Simulation summary

Calculations on V_S with NH added near the interface between amorphous HfO2 and monolayer MoS2 (1.5 Å into the monolayer MoS2 from interface 1) with r2SCAN+rVV10 (remark: one site in one model; a nearby site is lower; a lower state of another sort isn't counted; a broken-symmetry spin state; the passivant doesn't stay bonded at the defect; includes a wider rearrangement of the stack; not checked against measurements) yield a binding energy (positive if bound) relative to a free NH radical (Fermi level at the CBM of monolayer MoS2) of 6.23 eV.

With r2SCAN, we obtain for AlV2C (space group P6_3/mmc) (MAX-phase structure) a lattice parameter a of 2.885 Å and a unit cell dimension c of 13.115 Å. In experiments on it, a = 2.914, c = 13.141 Å (polycrystal, powder X-ray diffraction).

Calculations on Lu on Hf's site in monoclinic HfO2 (space group P21/c) (charge +1, spin 1, about C1 symmetry, nucleus: O with 3 Hf at 2.04 to 2.17 Å, 2.72 Å from the atom with the most spin) with r2SCAN on HSE06 geometries (remark: a lower, rearranged state exists; in a test radical the isotropic part was over 25% off the all-electron value) yield a ¹⁷O isotropic hyperfine coupling constant of -8.45 MHz and a uniaxial hyperfine constant b of the oxygen-17 nucleus (A∥ = a + 2b) of -7.37 MHz.

Calculations on a C atom (bonded to 3 H and C) of intact adsorbed EtSH on bare zinc-blende ZnS(110) (coverage 0.82 per nm²) with r2SCAN on r2SCAN+rVV10 geometries yield a ground-state q_Bader(C) of -0.03 e, a net Bader charge of the core-ionized carbon atom, core-hole charge included of -1.12 e and a ΔN_Bader of the adsorbate (core-hole state minus ground state, overestimates charge transfer) of 0.13.

Calculations on substitutional B at the Σ5 (210)[001] symmetric tilt grain boundary in diamond-structure Si (substituting for Si 3.6 Å from the boundary plane, charge 0, one solute atom per 0.99 nm²) with r2SCAN (remark: not checked against measurements; a carrier is delocalized, so it depends on the cell's size) yield an energy change on moving the solute from a substitutional site in bulk Si to the segregation site of 0.05 eV.

Calculations on the B-Be pair (B_{C}–Be_{Si}) in 4H-SiC (space group P6_3mc) (4H polytype, charge -2, spin 1/2, on the hexagonal site of Si and the quasi-cubic site of C, about Cs symmetry, nucleus: Si with 3 C at 1.89 to 1.91 Å and 1 B at 1.91 Å, 1.91 Å from the atom with the most spin, mean of 2 alike) with HSE06 (remark: the isotropic part lacks core polarization) yield a smallest-magnitude principal value of the ²⁹Si hyperfine tensor of 16.8 MHz, an intermediate-magnitude principal value of the ²⁹Si hyperfine tensor of 21.4 MHz and a largest-magnitude principal value of the ²⁹Si hyperfine tensor of 23.9 MHz.

Calculations on the band of the Hf-N stretch of N bonded to two C and Hf (mixed with the rock of CH3 bonded to N; symmetric N-C stretch of CH3 bonded to N; 2 modes per cell) at the reacting site after the step O-H* + Hf(NMe2)4 → O-Hf(NMe2)3* + HNMe2 on Ge(100)-(2×1), with one OH and one H on each dimer, and every OH on the same side of the row (1.3 nm² cell) with PBEsol (remark: not checked against measurements; another conformer than in r2SCAN+rVV10; the product may have lower forms; rough, from few k-points) yield an infrared band strength per cell, summed over the two in-plane axes of 120 km/mol.

With ωB97M-V//ωB97X-D3(BJ), we obtain for the gas-phase dissociative electron attachment e⁻ + Zr(NMe2)3(OSiH3) → Zr(NMe2)2(OSiH3)⁻ + NMe2 (remark: not checked against measurements) a thermochemical threshold at 0 K of 3.48 eV.